Computed values

Crystal  Space group  Case  Functional  Remark  Result  experiment
CsSc3O5  P21/m  -  r²SCAN  -  E_f -3.42 eV/atom  -
KLu₂CuSe₄  Cmcm, #63  -  r2SCAN+rVV10  -  calculated density 6.59 g/cm^3; E_hull (compound itself excluded from the hull) -6 meV atom⁻¹; E_coh 4.80 eV/atom  -
FeNi₂Te  Amm2, #38  -  r²SCAN  -  volume per atom 15.3 A^3/atom  -
Ca2TaSbO7  Imma  -  r²SCAN  -  rigidity modulus 98 GPa; Young's modulus of elasticity 242 GPa  -
Rh₂Bi  Pnma, #62  -  r2SCAN+rVV10  -  net magnetic moment μ 0.00 μB/atom  -
Ni₃Al₄O₉(001) surface  Cm, #8  -  r²SCAN  -  surface energy σ 1.41 J m-2  -
La₅Sc₃Ti₃O₁₈(110) surface  P-1, #2  -  r²SCAN  -  surface energy σ 1.28 J m-2  -
LiTa2N3  Pnma  -  r²SCAN  -  net magnetic moment μ 0.00 μB/atom  -
Mg₃HgSe₃S  R3m, #160  -  r2SCAN+rVV10  -  E_f -1.17 eV/atom  -
TiSe₅(010) surface  Cmcm, #63  -  r2SCAN+rVV10  -  surface energy σ 0.15 J m-2  -
Ag₃CdO₄(100) surface  Pm-3n, #223  -  r²SCAN  perhaps lowered by a distortion  surface energy σ 0.77 J m-2  -
K8Sc9Zr18O18N18  Cm  -  r²SCAN  -  net magnetic moment μ 0.00 μB/atom  -
Ga₂TeSe  R3m, #160  -  r2SCAN+rVV10  -  volume per atom 27.4 A^3/atom  -
Na₂Ba₄Ca₃MgB₆N₁₂  Cm, #8  -  r²SCAN  -  volume per atom 15.2 A^3/atom  -
Sc₂ZrTi₂N₅  R3m, #160  no spin  r²SCAN  -  volume per atom 10.7 A^3/atom  -
Au₂Zr₅N₄  R-3m, #166  -  r²SCAN  -  net magnetic moment μ 0.00 μB/atom  -
Pd₈Te  I4/mmm, #139  -  r²SCAN  -  bulk modulus K 170 GPa  -
RbLaSe2  R-3m  -  r2SCAN+rVV10  -  volume per atom 33.6 A^3/atom  volume = 33.60 Å³/atom (153 K, diffraction)
SnGe₂₅Si₁₄(101) surface  P-4, #81  -  r²SCAN  -  surface energy σ 1.25 J m-2  -
AgAuO₂  P2₁/c, #14  -  r²SCAN  -  calculated density 9.68 g/cm^3; E_hull (compound itself excluded from the hull) -44 meV atom⁻¹; E_coh 3.18 eV/atom  -
SrGdO₂F(111) surface  Pnma, #62  -  r²SCAN  -  surface energy σ 0.97 J m-2  -
La₂Si₃O₉  P6₃/m, #176  -  HSE06  -  calculated band gap 6.11 eV  -
HfTi₄N₅  R-3m, #166  -  r²SCAN  -  E_f -1.91 eV/atom  -
HfCd  P4mm, #99  -  r²SCAN  -  E_f -0.09 eV/atom  -
SrCa₃N₂F₂  P2/c, #13  -  HSE06  -  calculated minimum direct energy gap 2.94 eV; calculated fundamental gap including spin–orbit effects 2.88 eV; calculated density 3.41 g/cm^3; E_hull (compound itself excluded from the hull) 14 meV atom⁻¹  -
Lu₂MgO₄(310) surface  Fd-3m, #227  -  r²SCAN  -  surface energy σ 1.40 J m-2  -
GeNbO3F  P21/c  (100) surface  r2SCAN+rVV10  -  surface energy σ 0.16 J m-2  -
La₃Al₅O₁₂  Ia-3d, #230  -  r²SCAN  -  net magnetic moment μ 0.00 μB/atom  -
HfSn3O8  P2/m  (100) surface  r²SCAN  -  surface energy σ 1.48 J m-2  -
Ga₉Ge₂BiAs₆(100) surface  Imm2, #44  -  r²SCAN  -  workfunction 4.89 eV  -
ramsdellite manganese dioxide  Pnma, #62  element: O  r2SCAN+U  -  surface V_O formation energy 1.30 eV  -
TaHg2Ga  P4/mmm  (110) surface  r²SCAN  -  surface energy σ 0.73 J m-2  -